DFT results

With HSE06, we obtain for ordered HfS₁.₅Se₀.₅ (P3m1) (shear strain of +2.25% between the [0001] and [11-20] directions) a calculated E_g (direct) of 2.212 eV. Calculations on scheelite-type CaMoO₄ (I4₁/a) (biaxially strained by -1% in the (001) plane) with PET-MAD-S 1.6 (machine-learned potential) yield a cell volume per atom of 12.8 Å³ per atom. Measurements on unstrained CaMoO4 (I41/a) find a volume of 12.99 Å³/atom (298 K, diffraction). Calculations on Ta₂VC₃ (P-3m1) (uniaxial strain ε = -0.8% along [0001]) with PBEsol yield a density of states N(E) averaged over approximately E_F ± 0.2 eV of 0.405 states/eV per atom. Calculations on ordered Hf₀.₅Ti₀.₅O₂ (P2₁/c) (shear strain of +6.75% between the [001] and [010] directions) with PBE yield a calculated E_g of 2.16 eV. In experiments on Hf0.5Ti0.5O2 (orthorhombic, Pbcn), the optical gap is 3.42 eV (film, as deposited, indirect allowed transition, XPS Hf:Ti 0.48:0.52, optical absorption). With PBE, we obtain for CuAu-ordered InGaP2 (P-4m2) (+3% biaxial strain in the (001) plane) a strain-induced change in total energy of 12.44 meV atom⁻¹ and an average in-plane normal stress (+ tensile, − compressive) of 2.793 GPa. Calculations on CuInSSe (R3m) with PET-OMat-S (machine-learned potential) yield an elastic stiffness constant C11 of 74.70 GPa, an elastic stiffness constant C12 of 93.05 GPa, an elastic stiffness constant C13 of 50.97 GPa, an elastic stiffness constant C33 of 120.1 GPa and an elastic stiffness constant C44 of -2.42 GPa. With SevenNet-l3i5 (machine-learned potential), we obtain for GeZnSi₂O₆ (R3) (remark: doubtful: it relaxed to a cell whose proportions differ from the given one's by over 8%) a compression modulus of 38 GPa. Calculations on chrysoberyl (BeAl₂O₄) (shear strain of +1.12% between the [001] and [100] directions) with SevenNet-0 (machine-learned potential) yield a strain-induced change in total energy of 0.413 meV atom⁻¹ and a shear stress component of 1.409 GPa. With PBE+U, we obtain for Eu₂Si₅N₈ (Pmn2₁) a cell length a of 5.744 angstrom, a unit-cell parameter b of 6.877 angstrom and a unit-cell parameter c of 9.395 angstrom. Experiment gives Eu2Si5N8 (Pmn21) a = 5.713, b = 6.819, c = 9.337 Å (powder X-ray diffraction, on the paper's own axes). With GW (G0W0@PBEsol), we obtain for alpha-quartz-type CO₂ a calculated E_g (direct) of 9.289 eV. Calculations on L12 TiZn₃ (Pm-3m) with PBE+D2 yield a density of states N(E) averaged over approximately E_F ± 0.2 eV of 0.771 states/eV per atom and a ⟨v_F⟩ of 3.647 10⁵ m/s. Calculations on ordered Sn₀.₅Si₀.₅O₂ (I-4) with PBE yield a calculated E_g (direct) of 3.400 eV.